DFT results

Calculations on TaNbP2 [Imm2] (+4.5% shear strain between [010] and [100]) with PBE yield an average nearest-neighbor distance of 2.496 Å, a shortest Ta–X distance (X in the first shell) of 2.496 Å and a maximum first-shell Ta–neighbour separation r_max of 2.596 Å.

With HSE03, we obtain for a nanosheet of S1 Se5 Sn3 (remark: doubtful) a conduction band minimum below the vacuum level of 5.11 eV.

In experiments on Ga2O3 (β, C2/m), the formation enthalpy is -260.3 kcal/mol (298 K). With PBEsol, we obtain for α-gallia (remark: doubtful: it includes the strain energy of another functional's geometry) a ΔH_f of -1.87 eV atom⁻¹.

Calculations on Ge1 O7 Sc2 Si1 [#8] (+1.6% biaxial strain in the (010) plane) with PBEsol yield a calculated bandgap energy of 4.23 eV.

With PBEsol, we obtain for N3 Nb1 Ta1 V1 [#156] (+3% uniaxial strain along [0001], other dimensions held) (remark: doubtful) a density of electronic states g(E) within roughly 0.2 eV on either side of the Fermi level of 0.092 states/eV per atom.

In experiments on unstrained BaZrO3 (Pm-3m), the volume is 14.73 Å³/atom (diffraction). Calculations on cubic BaZrO3 [Pm-3m] (+1.5% biaxial strain in the (001) plane) with PBEsol yield a cell volume per atom of 15.0 Å3/atom.

With PBE, we obtain for a sheet of InGaNb2S4Se4 (remark: doubtful) an IP of 5.48 eV.

Calculations on Co2 F8 Y1 [#121] with PBE+U yield a lattice parameter a of 4.872 Å and a lattice constant c of 11.31 Å.

Calculations on zinc(II) oxide (ZnO) with PBEsol (remark: doubtful: it includes the strain energy of another functional's geometry) yield an energy per atom referenced to the P42/mnm structure of -30.95 meV atom⁻¹.

With GW (G0W0@PBE), we obtain for scandium sesquitelluride (Sc2Te3) [#166] a calculated bandgap energy of 0.94 eV.

With Stillinger-Weber (force field), we obtain for ordered Cd0.5Zn0.5S0.2Te0.8 [#8] (-1% biaxial strain in the (100) plane) a ΔE vs. the undeformed cell of 1.743 meV atom⁻¹ and a ⟨σ_∥⟩ (tension positive) of -0.968 GPa.

Calculations on K1 O3 Rb1 Sn2 [#166] (+0.5% biaxial strain in the (0001) plane) with PBE (remark: without LO-TO splitting) yield an ω_max(Γ) of 607 cm⁻¹.

In the lab, NaCl (Fm-3m) shows a highest zone-centre phonon of 164 cm⁻¹ (film, far-infrared transmission). Calculations on table salt (NaCl) with PBE+SOC (remark: without LO-TO splitting) yield an ω_max(Γ) of 175 cm⁻¹.

With PBEsol, we obtain for B1 Ba1 F2 Ga1 O3 [#190] a compression modulus of 75 GPa.

With LDA, we obtain for Mo1 Nb1 Ru4 Ti2 [#47] (-3.6% biaxial strain in the (100) plane) a density of electronic states g(E) within roughly 0.2 eV on either side of the Fermi level of 0.945 states/eV per atom.

Calculations on zinc-blende FeN [F-43m] with optB88-vdW yield a calculated bandgap energy of 0.00 eV.

With WC, we obtain for Cd1 Cu1 Ga1 [#47] (-2.25% biaxial strain in the (001) plane) a density of electronic states g(E) within roughly 0.2 eV on either side of the Fermi level of 0.295 states/eV per atom and a Fermi-surface average of v_F of 10.93 10⁵ m/s.

With HSE06@PBE, we obtain for In2Ga3AlN6 [Pm] a calculated bandgap energy of 1.59 eV.

Calculations on Nb2 W5 [#12] (-1% uniaxial strain along [100]) with MACE-MPA-0 (machine-learned potential) yield a ΔE vs. the undeformed cell of 1.493 meV atom⁻¹ and a σ_uniaxial (tensile > 0) of -2.906 GPa.

With PET-MAD-S 1.6 (machine-learned potential), we obtain for Al1 N3 Sc1 Y1 [#156] a compression modulus of 189 GPa.

Experiment gives SnS (Pnma) a shear modulus of 23.11 GPa (polycrystal, 97% dense, ultrasonic speeds), a Young's modulus of 39.6 GPa (ultrasonic pulse echo) and a Poisson's ratio of 0.37 (ultrasonic pulse echo). With LDA, we obtain for rock-salt tin(II) sulfide a Hill-averaged shear modulus G_H of 37.35 GPa, an E_Hill of 93.78 GPa, a single-crystal elastic constant C11 of 163.6 GPa, a single-crystal elastic constant C12 of 14.04 GPa, a single-crystal elastic constant C44 of 22.54 GPa and a polycrystalline Poisson's ratio ν (Hill average) of 0.255.

With PBE, we obtain for Ge5C3 [P-43m] (-2% uniaxial strain along [001]) (remark: without LO-TO splitting) an ω_max(Γ) of 600 cm⁻¹.

With PBEsol, we obtain for ordered W0.5Mo0.5Ge0.25Si1.75 [#99] (+1.2% biaxial strain in the (001) plane) a density of electronic states g(E) within roughly 0.4 eV on either side of the Fermi level of 0.124 states/eV per atom.

Calculations on ordered CdTe0.5Se0.5 [#8] (-1.5% uniaxial strain along [010]) with r2SCAN+D3(BJ) yield an effective mass of electrons of 0.09 m_0.

With r2SCAN+D3(BJ), we obtain for Nb1 S7 Se1 W3 [#156] (+2% biaxial strain in the (0001) plane, other dimensions held) (remark: doubtful) a density of electronic states g(E) within roughly 0.4 eV on either side of the Fermi level of 0.189 states/eV per atom.

With r2SCAN, we obtain for Ag3 As1 Se3 [#161] a hole eff. mass (directional harmonic avg.) of 0.468 m_0.

With PBE+D3, we obtain for As1 Bi1 Ga2 [#160] (remark: doubtful: it includes the strain energy of another functional's geometry) an energy per atom referenced to the P3m1 structure of -16.65 meV atom⁻¹.

Calculations on bcc tantalum metal (+3% biaxial strain in the (110) plane) with optB88-vdW yield a density of electronic states g(E) within roughly 0.2 eV on either side of the Fermi level of 1.473 states/eV per atom, a Fermi-surface average of v_F of 5.477 10⁵ m/s and a ⟨σ_∥⟩ (tension positive) of 6.376 GPa.

With r2SCAN, we obtain for ordered In1.5Al0.5BN3 [#8] an effective mass of electrons of 0.23 m_0.

With MS2, we obtain for a sheet of MoS2 an IP of 6.10 eV.

Calculations on Au1 Ga1 Sc1 Y1 [#215] (-0.8% biaxial strain in the (001) plane) with PET-OMAD-S (machine-learned potential) yield a cell volume per atom of 20.3 Å3/atom.

With PBE, we obtain for ordered Ba0.5Sr0.5Bi3 [#123] (-3% uniaxial strain along [100], other dimensions held) (remark: doubtful) a density of electronic states g(E) within roughly 0.2 eV on either side of the Fermi level of 0.535 states/eV per atom and a ΔE vs. the undeformed cell of 4.379 meV atom⁻¹.